How well do first-principles methods describe C6H6AgClN4O4 (P-1)?

Volume
- calculated, r2SCAN+rVV10: 10.75 Å³/atom
- lab: 11.52 Å³/atom (298 K, diffraction)